{"formula": "Rb4LiYO4", "sg": "I222, orthorhombic", "xc": "r2SCAN", "average volume per atom [Å³/atom]": 20.2}
{"formula": "RhPSe", "sg": "P213, cubic", "xc": "r2SCAN+rVV10", "average volume per atom [Å³/atom]": 16.3}
{"formula": "Zr3Ge2Sb4", "sg": "P4/nmm, tetragonal", "case": "NM calculation", "xc": "r2SCAN", "average volume per atom [Å³/atom]": 22.4}
{"formula": "ZrAlB", "sg": "Cmcm, orthorhombic", "xc": "r2SCAN", "average volume per atom [Å³/atom]": 14.5}
{"formula": "In2VI4", "sg": "Pbam, orthorhombic", "xc": "PBE", "average volume per atom [Å³/atom]": 40.0}
{"formula": "ordered Mg0.5Cd0.5", "sg": "R-3m, rhombohedral", "xc": "r2SCAN", "average volume per atom [Å³/atom]": 21.7, "experiment": "Mg0.5Cd0.5 (Pmma): volume = 21.31 Å³/atom (diffraction)"}
{"formula": "β-RuP4", "sg": "P-1", "xc": "r2SCAN+rVV10", "average volume per atom [Å³/atom]": 15.5, "experiment": "volume = 15.44 Å³/atom (diffraction)"}
{"formula": "B20 CoSi", "xc": "LDA", "average volume per atom [Å³/atom]": 10.3}
{"formula": "Mg5Ga2", "sg": "Ibam, orthorhombic", "xc": "r2SCAN", "average volume per atom [Å³/atom]": 20.2, "experiment": "volume = 20.68 Å³/atom (diffraction)"}
{"formula": "PbCl2", "sg": "P63mc, hexagonal", "xc": "r2SCAN+rVV10", "average volume per atom [Å³/atom]": 28.0, "experiment": "PbCl2 (Pnma): volume = 25.91 Å³/atom (diffraction)"}
{"formula": "Zr5Cd", "sg": "P-62m, hexagonal", "xc": "r2SCAN", "average volume per atom [Å³/atom]": 22.8}
{"formula": "CsAs4O6Cl", "sg": "P6/mmm", "xc": "r2SCAN+rVV10", "average volume per atom [Å³/atom]": 18.8}